Simulation summary

As measured, C (diamond, Fd-3m) at ambient pressure has a smallest direct gap of 7.3 eV (Γ25'v to Γ15c). PBE0 predicts that cubic diamond (C) (at 4 GPa) has a calculated minimum direct energy gap of 7.866 eV. HSE06@PBE gives BaAl2ZrO6 (space group R32) (at 12 GPa) a calculated minimum direct energy gap of 5.047 eV. GFN1-xTB (tight binding) predicts that Chevrel-phase NaMo₆Se₈ (-1.2% biaxial strain in the (0001) plane) has a calculated VBM–CBM gap of 0.00 eV. DFT-PBEsol predicts that HfNbWC₃ (space group P3m1, No. 156) has a formation enthalpy of -0.53 eV/atom. DFT-HSE06 gives Sc₂InGaO₆ (space group R3, No. 146) a calculated minimum direct energy gap of 4.643 eV. DFT-PBE gives Nb2CSi (space group R-3m) (at 5 GPa) an average volume per atom of 13.9 Å3/atom. DFT-PBEsol predicts that Heusler Rh₂MnSi has a bulk modulus K of 238 GPa. DFT-r2SCAN predicts that Rh₃Ge₂Se₂ (space group R-3m, No. 166) has a frequency of the lowest Γ-point optical mode (negative values denote imaginary frequencies) of -83.01 cm-1. PBE+D3(BJ) gives NbWS₃Te (space group P3m1, No. 156) (-3% biaxial strain in the (0001) plane) a strain perpendicular to the (0001) plane of 1.842 %. GFN1-xTB (tight binding) predicts that Ge₅Si₉ (space group C2, No. 5) has a calculated VBM–CBM gap of 0.34 eV. DFT-HSE06 predicts that strontiofluorite (SrF₂) (at 8 GPa) has a calculated VBM–CBM gap of 9.41 eV. DFT-PBE predicts that SrCaV2O6 (space group P4/mmm) has a formation enthalpy of -2.75 eV/atom. DFT (LDA) predicts that GdFe₂ (space group F-43m, No. 216) (remark: doubtful) has a density of states within about 0.2 eV of the Fermi energy of 1.165 states/eV per atom, a near-EF spin polarization of -16.73 % and a maximum local spin moment of 6.761 Bohr magnetons. DFT-PBEsol gives Ti₄Se₅Te₃ (space group Pm, No. 6) (on the lattice of Mo4Se5Te3) a calculated VBM–CBM gap of 0.00 eV. DFT-r2SCAN predicts that ZrTaSiN (space group R3m, No. 160) (on the lattice of ZrVSiN) has a calculated VBM–CBM gap of 0.00 eV. Experiment gives Sr2H3NO6 (P-62m) a volume of 11.20 Å³/atom (293 K, diffraction). DFT-PBEsol predicts that Sr₂H₃NO₆ (space group P-62m, No. 189) has an average volume per atom of 11.0 Å3/atom. DFT-PBEsol predicts that CoIr₂ (space group P-3m1, No. 164) (+2% biaxial strain in the (0001) plane) has an average volume per atom of 13.4 Å3/atom. PBE+D3(BJ) gives BiCl3 (space group C2/m) a frequency of the lowest Γ-point optical mode (negative values denote imaginary frequencies) of 29.11 cm-1, a ⟨ε∞⟩ of 3.915 and a n∞ (orientational average) of 1.978. B3LYP predicts that InSc₂BN₄ (space group P3m1, No. 156) has a calculated VBM–CBM gap of 2.42 eV. CHGNet 0.3.0 (machine-learned potential) gives La₂FeAlO₆ (space group P4/mmm, No. 123) (at 8 GPa) an average volume per atom of 11.2 Å3/atom. DFT-PBEsol predicts that LaCN₂Cl (space group P2₁/m, No. 11) (remark: doubtful) has an effective mass of electrons of 2.03 m_0. PBE+D3(BJ) gives layered perovskite LiLaTiO₄ a calculated VBM–CBM gap of 2.42 eV. Experiment gives unstrained CaMnSi (P4/nmm) a volume of 20.81 Å³/atom (diffraction). MACE-MPA-0 (machine-learned potential) predicts that CaMnSi (space group P4/nmm, No. 129) (+1.5% uniaxial strain along [001]) (remark: doubtful: it relaxed to a cell whose proportions differ from the given one's by over 8%) has an average volume per atom of 20.9 Å3/atom. PET-OMAD-S+D3(BJ) (machine-learned potential) predicts that PbCdSSe (space group P-6m2, No. 187) has an average volume per atom of 29.6 Å3/atom. Measurements on CsCdF3 (Pm-3m) find a bulk modulus of 63.31 GPa (cubic perovskite, 298 K, adiabatic, from single-crystal elastic constants, ultrasonic pulse). SevenNet-0 (machine-learned potential) predicts that perovskite CsCdF₃ has a bulk modulus K of 54 GPa. rigid-ion Morse (force field) predicts that tetragonal BaTiO₃ (-3.6% biaxial strain in the (001) plane) (remark: doubtful: it relaxed to a cell whose proportions differ from the given one's by over 8%) has a strain energy Es of 24.56 meV atom⁻¹ and an average in-plane stress (tensile positive) of -9.024 GPa. PBE+D3(BJ) gives TiSnS₄ (space group P2/m, No. 10) (on the lattice of ZrSnS4) (remark: without LO-TO splitting) a highest optical phonon frequency at Γ of 321 cm-1. rev-vdW-DF2 predicts that InGa₃N₃Sb (space group P3m1, No. 156) (-1.5% biaxial strain in the (0001) plane) has a density of states within about 0.2 eV of the Fermi energy of 0.126 states/eV per atom, a strain energy Es of 7.034 meV atom⁻¹ and an average in-plane stress (tensile positive) of -4.715 GPa. PET-OMat-S (machine-learned potential) predicts that PtNiTe₂ (space group P-3m1, No. 164) has an average volume per atom of 20.4 Å3/atom. DFT-PBEsol gives Pb₂BiNbO₆ (space group P4/mmm, No. 123) (at 4 GPa) a calculated VBM–CBM gap of 0.00 eV. DFT-PBE predicts that K₂HgO₂ (space group I4/mmm, No. 139) (-3% biaxial strain in the (110) plane) has a strain energy Es of 12.20 meV atom⁻¹ and an average in-plane stress (tensile positive) of -3.280 GPa. SevenNet-l3i5 (machine-learned potential) gives InGa₄N₅ (space group Imm2, No. 44) a bulk modulus K of 162 GPa.